DFT results

CuF [F-43m, no. 216] was studied in PET-MAD (a learned potential that was trained on r2SCAN), at its own relaxed structure and not DFT's, where its formation energy equals -0.94 eV/atom.

Measurements on BiSbTeSe2 (alloy, R-3m) find an electronic permittivity of 35 (in the basal plane, infrared reflectance and interference fringes). Within r2SCAN+rVV10 with independent particles and G0W0's gap, BiSbTeSe<sub>2</sub> [R3m, no. 160] (after r2SCAN+rVV10 structural relaxation) is found to have an electronic permittivity of 22.2.

In experiments on TaB2 (P6/mmm), the Debye temperature is 452 K (calorimetric, low temperature, acoustic modes only convention, low-temperature heat capacity). hexagonal TaB<sub>2</sub> was studied in optB88-vdW, where its longitudinal speed of sound equals 6.71 km/s, its transverse speed of sound equals 3.90 km/s and its Debye temperature equals 612 K.

Tl<sub>2</sub>Te<sub>3</sub> [Cc, no. 9] was studied in r2SCAN+rVV10, where its lattice constant a equals 12.005 Å, its lattice constant b equals 6.732 Å, its lattice constant c equals 10.298 Å and its cell angle β equals 123.00 degrees.

As measured, CsCl (Pm-3m) has a C44 of 8.04 GPa (CsCl type, single crystal, 298 K). Within GGA-PBE, B2 CsCl is found to have an elastic constant C33 of 32.4 GPa, an elastic constant C44 of 4.9 GPa and an elastic constant C66 of 4.9 GPa.

In the lab, WO3 (P21/c) shows a = 7.297, b = 7.528, c = 7.68 Å (monoclinic, powder, P21/n setting, XRD Rietveld refinement, on the paper's own axes). gamma-WO<sub>3</sub> was studied in HSE, where its lattice constant a equals 7.424 Å, its lattice constant b equals 7.658 Å, its lattice constant c equals 10.777 Å and its cell angle β equals 133.43 degrees.

Experimentally, NaInTe2 (I4/mcm) has a volume of 31.53 Å³/atom (diffraction). NaInTe2 [I4/mcm] was studied in GGA-PBE, where its volume equals 32.2 Å³/atom.

In experiments on Ta2C (P-3m1), the formation enthalpy is -210 kJ/mol (298.15 K). Within BEEF-vdW, alpha-Ta2C [P-3m1] is found to have a formation energy of -0.60 eV/atom.